DFT results

Formula & Space group & Theory & Result & measured \\
\hline
tremolite Ca₂Mg₅Si₈O₂₂(OH)₂ & - & HSE06+D3 & electronic permittivity 2.59 & - \\
LaOBr & P4/nmm & r²SCAN0 & calculated band gap 6.4 eV & band gap = 5.35 eV (powder, diffuse reflectance) \\